compound, symmetry, method, volume [Å³ per atom], measured
In2GaP3, Imm2, LDA, 23.1, -
rhombohedral antimony, -, r²SCAN, 31.6, volume = 30.20 Å³/atom (diffraction)